Simulation summary

compound & symmetry & case & functional & remark & result & lab value \\
\hline
Zr$_{36}$Ni$_{11}$SnN$_{12}$ & Pmm2, orthorhombic & - & r2SCAN & - & volume 16.4 Å³ per atom & - \\
Mg$_{2}$Ni$_{3}$Ga(01$\bar{1}$5) surface & R$\bar{3}$m, rhombohedral & non-spin-polarized & r2SCAN & - & surface energy 1.73 J/m² & - \\
SnIrBr$_{5}$ & Pnma, orthorhombic & non-spin-polarized & r2SCAN & - & calculated band gap 1.84 eV & - \\
GdAsO4 & P21/c & - & r2SCAN & - & volume 12.7 Å³ per atom & - \\
Zr3N2Se2 & R-3m & (0001) surface & r2SCAN & - & surface energy 0.05 J/m² & - \\
Dy$_{4}$Sn$_{3}$O$_{12}$ & P$\bar{1}$, triclinic & - & r2SCAN & - & density 8.01 g/cm³; energy above competing phases 41 meV/atom & - \\
Rh2TiSn & Fm-3m & (221) surface & r2SCAN & - & work function 3.89 eV & - \\
Cu$_{2}$CdTiS$_{4}$ & I$\bar{4}$, tetragonal & - & r2SCAN & - & volume 20.1 Å³ per atom & - \\
Cd$_{3}$Al$_{2}$Sn$_{3}$As$_{8}$(110) surface & P$\bar{4}$2m, tetragonal & - & r2SCAN+rVV10 & - & surface energy 0.86 J/m² & - \\
GaHfTe & P4/nmm & - & r2SCAN & - & bulk modulus 92 GPa & - \\
Y$_{7}$Cu$_{16}$Sc$_{8}$AsTe$_{32}$ & Cm, monoclinic & - & HSEsol & - & formation energy -0.97 eV per atom & - \\
Ta$_{2}$Pt & P4/nmm, tetragonal & - & r2SCAN & - & net magnetic moment 0.00 μB per atom & - \\
rocksalt CaS & Fm$\bar{3}$m, cubic & - & r2SCAN+rVV10 & - & formation energy -2.49 eV per atom & formation enthalpy -480 kJ/mol, or -2.5 eV/atom (298 K) \\
CsSrRu$_{4}$As$_{4}$ & Cmmm, orthorhombic & - & r2SCAN & - & shear modulus 31 GPa; Young's modulus 80 GPa & - \\
CsRh$_{6}$Al$_{4}$Bi$_{2}$(001) surface & P4/mmm, tetragonal & - & r2SCAN & - & surface energy 0.25 J/m² & - \\
La$_{5}$Ga$_{3}$Ti$_{3}$O$_{18}$ & C2/m, monoclinic & - & HSE06 & - & calculated band gap 4.87 eV & - \\
FeGaB & Pmma & - & r2SCAN & - & largest atomic moment 1.71 μB; magnetisation 0.00 T; size of the spin polarisation at Fermi level 0.00 %; lead of parallel spins over the best other order -17 meV per magnetic atom & - \\
NaGaSe$_{2}$ & I4/mcm, tetragonal & - & r2SCAN & - & net magnetic moment 0.00 μB per atom & - \\
Zr$_{8}$TiNbZn$_{2}$Sb$_{4}$ & I$\bar{4}$2m, tetragonal & - & r2SCAN & - & formation energy -0.65 eV per atom & - \\
GaAl$_{4}$N$_{5}$(10$\bar{1}$4) surface & R3m, rhombohedral & - & r2SCAN+rVV10 & may be polar & surface energy 2.85 J/m² & - \\
CsLiZn$_{12}$Al$_{2}$ & Cm, monoclinic & - & r2SCAN+rVV10 & - & shear modulus 22 GPa; Young's modulus 60 GPa & - \\
Al$_{2}$TeO$_{6}$ & P4$_{2}$/mnm, tetragonal & start: HSE06 & G0W0 from HSE06 with spin-orbit coupling & - & calculated band gap 5.74 eV & - \\
Ta9N4 & R-3m & (0001) surface & r2SCAN & - & surface energy 2.75 J/m² & - \\
Ba$_{3}$Zr$_{2}$O$_{6}$(105) surface & I4/mmm, tetragonal & - & r2SCAN & - & work function 2.50 eV & - \\